{"compound": "LuSnSbO6", "space_group": "P312", "method": "HSE06+BSE", "index of refraction at 589 nm (excitons included)": 2.012}
{"compound": "AsCl₂F", "space_group": "No. 8", "system": "at a pressure of 4.5 GPa", "method": "SevenNet-0+D3(BJ) (machine-learned potential)", "lowest zone-centre optic mode frequency (negative when imaginary) [1/cm]": 87.28}
{"compound": "O1-NiO₂", "system": "uniaxial strain ∥ [11̄00]: -0.75%", "method": "DSH", "calculated minimum direct band gap [eV]": 2.834}
{"compound": "Cs₂Mg₂PSb", "space_group": "No. 99", "method": "evGW0@r²SCAN", "calculated minimum direct band gap [eV]": 2.101}
{"compound": "K3VSe4", "space_group": "I-43m", "method": "PBEsol", "remark": "doubtful", "low-frequency dielectric constant": 10.6}
{"compound": "S₅TeZn₆", "space_group": "No. 8", "system": "uniaxial strain ∥ [010]: +1%", "method": "PBEsol", "remark": "without LO-TO splitting", "highest optical phonon frequency at Γ [1/cm]": 334}
{"compound": "Nb₃Pd", "space_group": "No. 65", "method": "PET-OMat-S (machine-learned potential)", "formation enthalpy [eV per atom]": -0.16}
{"compound": "TiCo5", "space_group": "P-62m", "method": "PBEsol+DMFT", "max. long-lived d moment (PM state) [μB]": 0.489, "max. instantaneous d moment [μB]": 1.618, "m*/m_band": 1.772}
{"compound": "AlGaSSe", "space_group": "No. 156", "system": "-2% (0001) biaxial strain", "method": "rev-vdW-DF2", "average volume per atom [Å³/atom]": 22.8}
{"compound": "scheelite-type O₄VY", "method": "HSE06", "formation enthalpy [eV per atom]": -3.16}
{"compound": "K3BrCl2F6", "space_group": "C2/m", "method": "LDA", "electron effective mass [m0]": 1.26}
{"compound": "CdH₆IrK", "space_group": "No. 216", "method": "HSE06", "formation enthalpy [eV per atom]": -0.20}
{"compound": "Ga3Al3B2P8", "space_group": "R3m", "method": "PET-MAD-S 1.6 (machine-learned potential)", "lowest zone-centre optic mode frequency (negative when imaginary) [1/cm]": 49.67, "lattice thermal conductivity (κ_xx + κ_yy + κ_zz)/3 at 300 K [W m-1 K-1]": 24.97, "lattice thermal conductivity perpendicular to the c axis at 300 K [W m-1 K-1]": 30.06, "c-axis component of the lattice thermal conductivity tensor at 300 K [W m-1 K-1]": 14.79, "lattice thermal conductivity (κ_xx + κ_yy + κ_zz)/3 at 300 K with one isotope per element [W m-1 K-1]": 25.72}
{"compound": "GeSrTe₂", "space_group": "No. 166", "method": "HSE06", "electron effective mass [m0]": 0.21}
{"compound": "As₄Ba₃Cu₂Mg₂", "space_group": "No. 164", "method": "vdW-DF3-opt1", "formation enthalpy [eV per atom]": -0.89}
{"compound": "Cd₄HgSSe₄", "space_group": "No. 160", "method": "HSE06", "remark": "without LO-TO splitting", "highest optical phonon frequency at Γ [1/cm]": 275}
{"compound": "HfSb₂", "space_group": "No. 140", "experiment": "HfSb2 (Pnnm): volume 24.00 Å³/atom (diffraction)", "method": "MACE-MPA-0 (machine-learned potential)", "average volume per atom [Å³/atom]": 23.9}
{"compound": "GeMg₂O₄", "space_group": "No. 36", "method": "r²SCAN", "electron effective mass [m0]": 0.35}
{"compound": "SrNi2As2", "space_group": "I4/mmm", "system": "-1.5% biaxial strain in the (100) plane", "method": "MACE-MPA-0 (machine-learned potential)", "strain energy per atom [meV atom⁻¹]": 3.606, "mean in-plane stress (negative in compression) [GPa]": -2.232}
{"compound": "Ca₂HgS₄Zn", "space_group": "No. 160", "method": "r²SCAN", "remark": "without LO-TO splitting", "highest optical phonon frequency at Γ [1/cm]": 347}
{"compound": "Zr2N2O", "space_group": "C2/m", "method": "BEEF-vdW", "formation enthalpy [eV per atom]": -2.08}
{"compound": "AuNiSn", "space_group": "No. 139", "system": "uniaxial strain ∥ [100]: +0.75%", "method": "HSE06", "average volume per atom [Å³/atom]": 17.3}
{"compound": "zinc-blende CdTe", "space_group": "F-43m", "system": "+3% shear strain between [001] and [110]", "method": "PET-OMat-S (machine-learned potential)", "strain energy per atom [meV atom⁻¹]": 1.835, "shear component of the stress tensor [GPa]": 0.556}
{"compound": "AsGa₂In₂Sb₃", "space_group": "No. 156", "system": "+3% (0001) biaxial strain", "method": "LDA", "electronic density of states near the Fermi level (within about 0.2 eV) [states/eV per atom]": 0.093, "strain energy per atom [meV atom⁻¹]": 16.67, "mean in-plane stress (negative in compression) [GPa]": 2.885}